First-principles data

Ti2Pt2Se7Te (space group P3m1) (on the lattice of Zr2Pt2Se7Te) was studied in HSE06, where its theoretical energy gap equals 0.00 eV.
Within rSCAN, In3Al5PAs7 (space group Pm) is found to have a harmonic mean of the directional hole effective masses of 0.234 m_e and a median energy of optical excitations of 4.529 eV.
caesium lead iodide (space group Cmcm) (on the lattice of TlPbI3) was studied in HSE06@PBE, where its theoretical energy gap equals 2.84 eV.
Ag2SnBiTe4 (space group Cmmm) was studied in WC, where its density of states N(E) averaged over approximately E_F ± 0.4 eV equals 0.451 states/eV per atom.
Within PBEsol+D3, AlInSi2Te6 (space group P312) is found to have a bulk modulus B_0 of 35 GPa.
Within LDA, CH7P7O4 (space group Pc) (-1% biaxial strain in the (100) plane) is found to have a theoretical minimum direct energy gap of 1.512 eV.
Within r²SCAN, MnFe3PtNi (space group Pmm2) (remark: doubtful) is found to have an E_form of -0.11 eV/atom.
Within MACE-MPA-0 (machine-learned potential), Cu2CdSiS2Se2 (space group Fmm2) is found to have an E_form of -0.45 eV/atom.
Within PBEsol, EuCl3 (space group P63/m) is found to have a magnetization M of 1.50 μB/atom.
Within PET-OMat-S (machine-learned potential), Sc5Pt4Sn (space group P4/mmm) is found to have a softest optical mode frequency at q = 0 (negative if unstable) of 32.78 cm-1.
Cu3HgZn (space group C2/c) was studied in HSE06, where its mean atomic volume equals 14.3 Å³ per atom.
monoclinic iron orthoniobate (space group P2/c) (-1% biaxial strain in the (001) plane) was studied in r²SCAN, where its cell length a equals 4.613 Å, its b equals 5.574 Å, its c-axis length equals 5.024 Å, its volumetric mass density equals 5.470 g cm⁻³, its average nearest-neighbor distance equals 1.914 Å and its shortest bond length from Nb to its first coordination sphere equals 1.882 Å. As measured, FeNbO4 (monoclinic, ordered wolframite type, P2/c) has a = 4.65, b = 5.616, c = 4.996 Å (powder, 300 K, XRD Rietveld refinement, on the paper's own axes).
Within PET-OMat-S (machine-learned potential), YMnFeSi2 (space group C2) is found to have a speed of sound (shear waves, polycrystal) of 3.472 km s⁻¹ and a Debye temperature (elastic) of 463.8 K.
Within r²SCAN+D3(BJ), C28H26N4S4 (space group P-1) is found to have a softest optical mode frequency at q = 0 (negative if unstable) of 32.74 cm-1.
Within OFR2, Ba2SnAs2 (space group Immm) (remark: doubtful: it includes the strain energy of another functional's geometry) is found to have an E_form of -0.94 eV/atom.
Within LDA, PbCdSn2Se4 (space group P2/m) is found to have a theoretical energy gap of 0.00 eV.
CaTiF6 (space group Fm-3m) was studied in OFR2, where its theoretical energy gap equals 4.95 eV.
Within HSE03, CFN (space group Imm2) is found to have a CBM effective mass of 0.78 m_e.
TiMoReS6 (space group P3m1) (at 2 GPa) was studied in HISS, where its magnetization M equals 0.05 μB/atom.
Within HISS, MgVN2 (space group R-3m) (spins ferromagnetic) is found to have a highest spin magnetic moment among all atomic sites of 0.900 Bohr magnetons.
Within PBEsol, SrPbGe2O6 (space group Fm-3m) (+1.5% uniaxial strain along [111]) is found to have a mean atomic volume of 11.3 Å³ per atom.
Within HSE12, Ca2LaPt2PdGa3 (space group Amm2) (at 3 GPa) is found to have a theoretical energy gap of 0.00 eV.
Within PBEsol, La4Ti3O12 (space group R-3) (-3% biaxial strain in the (11-20) plane) is found to have a mean atomic volume of 11.6 Å³ per atom. Experiment gives unstrained La4Ti3O12 (R-3) a volume of 12.33 Å³/atom (diffraction).
Ni2CuIn (space group P4/mmm) was studied in PBEsol, where its density of states N(E) averaged over approximately E_F ± 0.2 eV equals 0.342 states/eV per atom, its Hill-averaged shear modulus G_H equals 70.84 GPa, its VRH-averaged elastic modulus E equals 185.8 GPa, its elastic stiffness c11 equals 229.8 GPa, its elastic stiffness c12 equals 121.1 GPa and its elastic stiffness c13 equals 140.7 GPa.